1. tetragonal LiAgGa2Se4 (I-42m, #121): GGA-PBEsol modulus of rigidity (Hill average) 18.24 GPa, polycrystalline Young's modulus (Hill) 48.68 GPa, second-order elastic constant C11 64.24 GPa, second-order elastic constant C12 46.08 GPa, second-order elastic constant C13 38.29 GPa
2. NbRh3 (Pm-3m): PET-OMat-S (machine-learned potential) average volume per atom 14.8 A^3/atom [lab value: volume = 14.43 Å³/atom (diffraction)]
3. B1 HfC, +1% [110] uniaxial strain: GGA-PBEsol average volume per atom 12.3 A^3/atom
4. tetragonal Zn2SiO4 (I-42m, #121): r²SCAN+D3(BJ)-ATM average high-frequency dielectric constant 3.033, static refractive index n(0) averaged over directions 1.742, birefringence Δn (n_e − n_o) -0.011 [lab value: Zn2SiO4 (willemite, R-3): refractive index = 1.691 (at 589 nm); Zn2SiO4 (β): size of the birefringence = 0.009 (at 589 nm)]